First-principles data

- beta-Si3N4 (space group P63/m): HSE06@PBE theoretical largest gap near E_F 5.810 eV, theoretical occupied-unoccupied gap 5.810 eV; vs experiment: Si3N4 (amorphous): band gap 5.0 eV (298 K)
- ZrCuSiAs (space group P4/nmm), neutral As interstitial, 32-atom cell, from the pure elements: MACE-MPA-0 (machine-learned potential) formation energy 2.36 eV
- Ca3Ga8 (space group C2/m): DFT-PBEsol a-axis lattice constant 5.986 Å, cell length b 25.45 Å, cell parameter along the c axis 4.180 Å
- wurtzite gallium phosphide (space group P63mc), Hg dopant on a Ga site (Hg_Ga), 1 in 18: DFT-PBEsol energy of substitution 1.85 eV
- SnGeSi4 (space group Imm2), (010) facet, 4.0 Å film, hydrogen-capped: DFT (LDA) (remark: doubtful: it includes the strain energy of another functional's geometry) γ (relative to bulk and molecular H2) 0.161 J/m2
- In2Bi (space group P63/mmc), neutral vacancy on the In sublattice (V_In) (11-fold site), 36-atom cell, In-rich: DFT-PBE (remark: doubtful: it includes the strain energy of another functional's geometry) formation energy 0.14 eV
- Bi4SSe3Te2 (space group C2/m), isolated sheet, 1 layer: PET-MAD-S 1.6+D3(BJ) (machine-learned potential) E_f -0.36 eV/atom
- GaAl3N4 (space group Cm), neutral vacancy on the N sublattice (V_N) (site 2 of 4), under -2.25% of biaxial strain in the (001) plane ({10-11} on the underlying hexagonal axes), 32-atom cell: DFT-PBEsol avg. 1NN radial relaxation around the defect (+ outward, − inward) -0.061 Å, maximum host-atom displacement 0.208 Å
- Sc2In2AlN5 (space group R3m), neutral vacancy on the In sublattice (V_In) (site 2 of 2), 40-atom cell, from the pure elements: PET-OMat-S (machine-learned potential) formation energy 3.71 eV
- Na5Ag3Se4 (space group P-43m): DFT (LDA) average volume per atom 21.9 Å3/atom
- wurtzite zinc telluride: PBE0@PBE theoretical largest gap near E_F 3.099 eV, theoretical occupied-unoccupied gap 3.099 eV; vs experiment: ZnTe (P63mc): band gap 2.3 eV (nanostructure, micro-photoluminescence of single nanowires at room temperature)
- PdNb2S6 (space group C2/m), isolated sheet, 2 layers: rev-vdW-DF2 energy of cleavage 0.40 J/m2
- Zr2AlC MAX phase, B dopant on a C site (B_C), 1 in 8: PET-MAD-S 1.6 (machine-learned potential) energy of substitution 1.35 eV
- KLaTi2O6 (space group I-42m), (100) facet, 8.2 Å film: DFT-PBEsol electron affinity χ 3.81 eV
- BiSbS2I2 (space group Pmn21): hybrid DFT (HSE06) theoretical E_gap 2.30 eV
- α-tantalum hemicarbide: RPBE (remark: doubtful: it includes the strain energy of another functional's geometry) E_f -0.63 eV/atom; vs experiment: formation enthalpy -210 kJ/mol (298.15 K)